1. Na2SrCdSb2 (space group Pmc21): r²SCAN volume 29.6 Å³ per atom
2. orthorhombic TiTaGe2 (space group Pmm2, orthorhombic), under biaxial strain of +1.2% in the (001) plane: PBEsol a 2.994 Å, unit-cell edge length b 4.261 Å, c-axis lattice parameter 5.085 Å, mass density 9.575 g/cc, average nearest-neighbour interatomic distance 2.723 Å, min. Ta–1NN distance 2.741 Å
3. trigonal Ga8Se5S3 (space group P3m1, trigonal), under biaxial strain of +1% in the (0001) plane: LDA calculated VBM–CBM gap 0.72 eV
4. alpha-tungstic oxide (space group P4/nmm, tetragonal): PBE a 5.361 Å, c-axis lattice parameter 3.994 Å, mass density 6.708 g/cc, average nearest-neighbour interatomic distance 1.839 Å; vs lab value: a = 5.303, c = 3.935 Å (diffraction); WO3 (P21/c): density 7.16 g/cm³ (crystalline, approximate)
5. rhombohedral Hf4ZrC4P (space group R3m, rhombohedral): LAK volume 13.8 Å³ per atom
6. PbAs2O2Te2 (space group R-3m): rVV10 CBM effective mass 0.07 m₀
7. trigonal MnVAsP (space group P3m1, trigonal): WC (remark: doubtful: it includes the strain energy of another functional's geometry) heat of formation -0.53 eV per atom
8. trigonal InGaP2 (space group P3m1, trigonal), uniaxial [11-20] strain of +3%: MS2 calculated Eg^dir 0.890 eV; vs lab value: unstrained Ga0.5In0.5P (alloy, F-43m): band gap 1.9 eV (298 K, direct, random alloy (disordered Ga/In))
9. hexagonal Ge3Si (space group P63mc, hexagonal), shear strain of +4.5% between the [0001] and [1-100] directions: r²SCAN strain energy 6.807 meV/atom, shear component of the stress tensor 2.223 GPa
10. trigonal SnSi5C6 (space group P3m1, trigonal), uniaxial [0001] strain of +2%: HSE06@PBE calculated VBM–CBM gap 1.68 eV
11. trigonal FeCo8Ni (space group P3m1, trigonal): PET-OMat-S (machine-learned potential) GH 86.90 GPa, Hill-averaged Young's modulus 215.1 GPa, elastic stiffness coefficient c11 276.2 GPa, elastic stiffness coefficient c12 104.0 GPa, elastic stiffness coefficient c13 49.96 GPa, elastic stiffness coefficient c33 272.4 GPa
12. monoclinic Fe2CoPtB4 (space group Pm, monoclinic): PBEsol volume 8.4 Å³ per atom
13. zeta-niobia, -1.5% strain along [100], no Poisson relaxation: PBE calculated Eg^dir 2.740 eV; vs lab value: unstrained Nb2O5 (orthorhombic, Pbam): band gap 3.5 eV
14. tetragonal lutetium orthotantalate (LuTaO4) (space group P-4m2, tetragonal), at 3 GPa: RPBE calculated VBM–CBM gap 2.06 eV
15. YScInN3 (space group I4mm), -3% biaxial strain in the (100) plane: PBE c-axis lattice parameter 13.74 Å, mass density 6.357 g/cc, average nearest-neighbour interatomic distance 2.233 Å, min. In–1NN distance 2.236 Å, longest center-to-vertex distance in the In coordination polyhedron 2.430 Å, εzz (z normal to the (100) plane) 1.835 %
16. eta-AuSn4 (space group Ccce): r²SCAN (remark: doubtful) density of electronic states g(E) within roughly 0.2 eV on either side of the Fermi level 0.429 states/eV per atom
17. rhombohedral LuGdTe2 (space group R-3m, rhombohedral): LDA (VWN) net magnetization 1.70 μB per atom
18. orthorhombic ZrHf2TiS8 (space group C222, orthorhombic), uniaxial [001] strain of +1%: PBE calculated VBM–CBM gap 0.18 eV
19. cubic Ca3CSe (space group Pm-3m, cubic), lattice fixed to that of Ca3CTe: PBEsol+D3(BJ) min. optical phonon freq. at Γ (imag. as negative) -41.72 1/cm
20. Sr3Hf2O7 (space group I4/mmm), on the lattice of Sr3Ti2O7: PBE (remark: doubtful) hole conductivity effective mass (directional harmonic mean) 0.750 m₀
21. monoclinic Mg5CuO6 (space group Cm, monoclinic): LDA net magnetization 0.08 μB per atom
22. rhombohedral Sr3ScCoO6 (space group R-3c, rhombohedral): PBE+U net magnetization 0.00 μB per atom
23. SrMgBr4 (space group P4/mmm): PET-MAD-S 1.6 (machine-learned potential) volume 29.8 Å³ per atom
24. SrCaFe2O4 (space group I4/mmm): SevenNet-0 (machine-learned potential) GH 43.99 GPa, Hill-averaged Young's modulus 113.1 GPa, elastic stiffness coefficient c11 230.3 GPa, elastic stiffness coefficient c12 71.95 GPa, elastic stiffness coefficient c13 25.75 GPa, elastic stiffness coefficient c33 130.9 GPa
25. CrFeO3 (space group R3c), +2% biaxial strain in the (0001) plane, other dimensions held: PBE net magnetization 0.00 μB per atom
26. monoclinic MgZn5O6 (space group Cm, monoclinic): rigid-ion Morse (force field) GH 37.52 GPa, Hill-averaged Young's modulus 103.6 GPa
27. Hf3W3Al2C4 (space group P3m1): SevenNet-l3i5 (machine-learned potential) heat of formation -0.32 eV per atom
28. HfSnO4 (space group P-4m2): PBE a 3.601 Å, c-axis lattice parameter 5.415 Å, mass density 8.542 g/cc, average nearest-neighbour interatomic distance 2.053 Å
29. cubic Ba2BiTaO6 (space group Fm-3m, cubic): PBE hole conductivity effective mass (directional harmonic mean) 0.371 m₀
30. tantalum(IV) sulfide (TaS2), 2D form: PBE min. optical phonon freq. at Γ (imag. as negative) 218.1 1/cm
31. monoclinic SnWO5 (space group Pm, monoclinic), under biaxial strain of -0.8% in the (001) plane: r²SCAN (remark: doubtful) CBM effective mass 0.71 m₀
32. hexagonal tungsten sulfide selenide (WSeS) (space group P-6m2, hexagonal), under biaxial strain of -1.2% in the (0001) plane: HSE06@PBE calculated VBM–CBM gap 0.99 eV; vs lab value: WSeS (P3m1): optical gap 1.89 eV (film, 1 layer, 4 K, reflectance contrast and photoluminescence)